Pt3S5Se in R3 by TPSS -> calculated energy gap 0.57 eV
AuAlTi2O6 in P4/mmm, at 12 GPa by r²SCAN (remark: doubtful: the average over energy may be far from the value at the Fermi level itself, and can even change the other way) -> D(E) averaged from about 0.2 eV below to about 0.2 eV above EF 0.165 states/eV per atom
BaPd5 in F-43m by GGA-PBEsol -> atomic volume 18.1 Å3/atom
AgGaP2Se6 in P-31c by HSE06+D3 -> atomic volume 24.0 Å3/atom [measured: volume = 23.44 Å³/atom (diffraction)]
Au3Cu2 in P-3m1, under uniaxial strain of +2.4% in the [11-20] direction by EAM (force field) -> energy relative to the unstrained structure 0.275 meV/atom, σ_uniaxial (tensile > 0) 0.402 GPa
V5Ge in P-62m by GGA-PBEsol -> atomic volume 13.3 Å3/atom
GdSc2ZnN in P4/mmm, at a pressure of 7.5 GPa by PBEsol+SOC -> net magnetization 1.47 Bohr magnetons per atom
Y2FeO4 in I4/mmm, at 2 GPa by GGA-PBEsol (remark: doubtful) -> atomic volume 11.4 Å3/atom
Cu2Te (cuprous telluride) in Cmcm, -1% (010) biaxial strain by mBEEF -> D(E) averaged from about 0.2 eV below to about 0.2 eV above EF 0.418 states/eV per atom
W2CoPt2Si4 in P3m1 by HSE -> atomic volume 15.6 Å3/atom
Ti2VAu in P42/mmc by HSE -> bulk modulus 170 GPa
CaBi2O4 in Fd-3m by GGA-PBEsol -> bulk modulus 105 GPa